Computed values

Al7P2Bi3Sb2 [R3m] / PBEsol / V/N: 27.6 Å3/atom
W2Nb [Cmcm, no. 63], ε_biax = -2.4% in the (100) plane / PET-OMAD-S (machine-learned potential) / V/N: 15.9 Å3/atom
ordered MgS0.6Se0.4 [Cm, no. 8], ε_biax = -1.2% in the (001) plane / PET-OMAD-S (machine-learned potential) / V/N: 23.7 Å3/atom
H4SnNI3 [R3, no. 146] / MACE-MPA-0 (machine-learned potential) / V/N: 28.4 Å3/atom
BN [F-43m, no. 216], ε_[001] = +3.6%, uniaxial / PET-OMAD-S (machine-learned potential) / V/N: 6.0 Å3/atom [measured: unstrained BN (F-43m): volume = 5.91 Å³/atom (diffraction)]
CdSnAsSb [R3m, no. 160], ε_[0001] = +3%, uniaxial / HSE06 / V/N: 32.4 Å3/atom
Cu5Sn [R32] / r2SCAN+SOC / V/N: 13.1 Å3/atom
Ga7P5As2 [R3m, no. 160] / HSE06 / V/N: 21.1 Å3/atom
TaPt [Cmcm, no. 63], ε_biax = +3% in the (010) plane / EAM (force field) / V/N: 17.6 Å3/atom
BaEu4Y [P4/mmm, no. 123] / PBEsol / V/N: 38.9 Å3/atom
elpasolite Cs2LiYCl6 / LDA / V/N: 26.0 Å3/atom [measured: volume = 28.82 Å³/atom (diffraction)]
BaO2 [Immm] / PBEsol / V/N: 17.8 Å3/atom [measured: BaO2 (I4/mmm): volume = 16.52 Å³/atom (diffraction)]